Simulation summary

| Formula | Symmetry | Method | Energy of formation [eV/atom] | observed |
|---|---|---|---|---|
| niobium boride (NbB2) | P6/mmm | r²SCAN+rVV10 on rescaled r²SCAN geometries | -0.77 | formation enthalpy = -255.9 kJ/mol, or -0.8841 eV/atom (298 K, fluorine bomb calorimetry) |